Q: What does Boltzmann equation in r²SCAN+U give for Fe2NaO8Rh3 in #212 (temperature: 300, grain: 50) (remark: without scattering by spins)?
A: The mean lattice thermal conductivity at 300 K by the Boltzmann equation in r2SCAN+U is 29.54 W/(m K), the lattice thermal conductivity in its worst direction at 300 K by the Boltzmann equation in r2SCAN+U is 29.54 W/(m K), the ratio of the best direction's lattice thermal conductivity to the worst's at 300 K by the Boltzmann equation in r2SCAN+U is 1.00 and the mean lattice thermal conductivity in r2SCAN+U at 300 K in grains of 50 nm is 7.1 W/(m K).

Task: estimate the r2SCAN result for GaNOZn in #156 (temperature: 300).
Answer: lattice thermal conductivity in its best direction at 300 K by the Boltzmann equation in r2SCAN 74.57 W/(m K), mean lattice thermal conductivity with one isotope of each element at 300 K by the Boltzmann equation in r2SCAN 75.80 W/(m K), share of the heat-carrying phonons' scattering that is by four-phonon collisions at 300 K by the Boltzmann equation in r2SCAN 7.0 %, free path beyond which half of the heat is carried at 300 K by the Boltzmann equation in r2SCAN 372.7 nm, lattice thermal conductivity along a at 300 K by the Boltzmann equation in r2SCAN 74.57 W/(m K) and lattice thermal conductivity along b at 300 K by the Boltzmann equation in r2SCAN 74.57 W/(m K)

Task: estimate the r2SCAN result for Si6TaW2 (103) in #139.
Answer: work function 5.08 eV

Task: estimate the r²SCAN+rVV10 result for As2Be3SiTe2 in #51.
Answer: volume 20.6 Å³/atom

Task: estimate the r2SCAN result for As2Sc4Se3 in #71.
Answer: bulk modulus 69 GPa

Task: estimate the PBEsol result for LiCaYPd2 in Pnma.
Answer: volume 21.7 Å³/atom

Q: What does G0W0@r²SCAN give for B3RhV in #63?
A: The lifetime of electrons at 2 eV by G0W0 is 4.5 fs, the inelastic mean free path of electrons at 2 eV by G0W0 is 1.3 nm, the inelastic mean free path of electrons at 5 eV by G0W0 is 0.7 nm, the lifetime of holes at 2 eV by G0W0 is 6.8 fs and the inelastic mean free path of holes at 2 eV by G0W0 is 1.8 nm.

Task: estimate the r2SCAN result for AlO12Re3 (11-20) in #160 (remark: perhaps lowered by a distortion).
Answer: surface energy 0.31 J/m2

Task: estimate the r2SCAN result for the (13-3) surface of GaAl2P3 in Cc.
Answer: surface energy 1.00 J/m2

Task: estimate the r2SCAN result for Bi6O12U in #148.
Answer: shear modulus 28 GPa and Young's modulus 73 GPa

Task: estimate the r²SCAN+rVV10 result for ordered ScTe0.8Se0.2 in #139.
Answer: shear modulus 30 GPa and Young's modulus 78 GPa

Q: What does r2SCAN give for KNaPtTe in #59?
A: The formation energy is -0.73 eV/atom.

Task: estimate the r2SCAN result for Bi2CsTe5Y6 in #156.
Answer: shear modulus 23 GPa and Young's modulus 60 GPa

Q: What does r²SCAN+rVV10 give for ordered W0.5Mo0.5SeS (013) in #26 (remark: may be polar)?
A: The surface energy is 1.05 J/m2.

Task: estimate the r2SCAN result for CrB-type BMn (101).
Answer: work function 4.87 eV

Task: estimate the r²SCAN+U, harmonic result for Cu3HfO11Ta3 in #167.
Answer: lowest optical phonon at Γ (negative if imaginary) by r2SCAN+U -15 cm⁻¹, highest phonon at Γ without the LO shift by r2SCAN+U 875 cm⁻¹, lowest phonon among the waves that double the cell (negative if imaginary) by r2SCAN+U -15 cm⁻¹, most imaginary phonon (negative, or 0 if there is none) by r2SCAN+U -15 cm⁻¹ and top of the phonon spectrum by r2SCAN+U 885 cm⁻¹

Q: What does HSEsol give for Be2N3V in #36?
A: The theoretical least direct gap is 3.11 eV, the density is 3.64 g/cm³ and the energy above competing phases is 109 meV/atom.

Q: What does HSE06 give for Ag9Si2O8(NO3) in P1?
A: The theoretical band gap is 1.53 eV.

Task: estimate the r²SCAN+rVV10 result for LiPtIn2 in Fm-3m.
Answer: bulk modulus 106 GPa

Task: estimate the r2SCAN result for monoclinic Bi4O12Ti3.
Answer: volume 12.9 Å³/atom
In the lab, Bi4O12Ti3 (Fmmm) shows a volume of 12.97 Å³/atom (diffraction).

Task: estimate the r²SCANh, of the electrons alone, at long wavelengths result for CdGeK2Se4 in #121.
Answer: birefringence 0.306 and refractive index 2.206

Q: What does r²SCAN+U give for F6LiU in #148?
A: The formation energy is -3.65 eV/atom.

Q: What does r²SCAN+rVV10 give for BeCu3Te4 in #121?
A: The density is 6.16 g/cm³, the energy above competing phases is 47 meV/atom, the cohesive energy is 3.41 eV/atom and the states at Fermi level is 0.51 per eV per atom.

Task: estimate the HSE06 result for AgAlNa4Te4 in #61.
Answer: theoretical least direct gap 2.60 eV

Task: estimate the r2SCAN result for CaIn2RuZr2 in #123.
Answer: volume 21.9 Å³/atom

Task: estimate the r2SCAN result for Li2Ni19O32Si6 in #12.
Answer: net magnetic moment 0.03 μB/atom

Task: estimate the HSE06 result for Al2HfMn2N4O in #166.
Answer: theoretical least direct gap 2.19 eV and theoretical band gap with spin-orbit coupling 2.16 eV

Q: What does r2SCAN give for face-centered cubic Au?
A: The density is 18.65 g/cm³, the energy above competing phases is 2 meV/atom, the cohesive energy is 3.42 eV/atom and the states at Fermi level is 0.27 per eV per atom.
When it is measured, the density is 19.3 g/cm³ (pure) and the cohesive energy is 88 kcal/mol (sublimation enthalpy).

Task: estimate the r2SCAN result for Fe2PdPt in #123.
Answer: net magnetic moment 1.78 μB/atom

Q: What does r²SCAN+rVV10 give for Cu2SeS3 in P21?
A: The shear modulus is 37 GPa and the Young's modulus is 98 GPa.

Task: estimate the r2SCAN result for MgAl5 in P63/mmc.
Answer: theoretical band gap 0.00 eV

Q: What does Boltzmann equation in r²SCAN give for CaInLuSrTe4 in #10 (temperature: 300)?
A: The mean lattice thermal conductivity at 300 K by the Boltzmann equation in r2SCAN is 1.80 W/(m K), the lattice thermal conductivity in its worst direction at 300 K by the Boltzmann equation in r2SCAN is 1.62 W/(m K), the ratio of the best direction's lattice thermal conductivity to the worst's at 300 K by the Boltzmann equation in r2SCAN is 1.21, the mean width of the phonons, as a share of their frequency, in r2SCAN at 300 K is 2.7 % and the share of the lattice thermal conductivity that is tunnelling between modes at 300 K by the Boltzmann equation in r2SCAN is 8.26 %.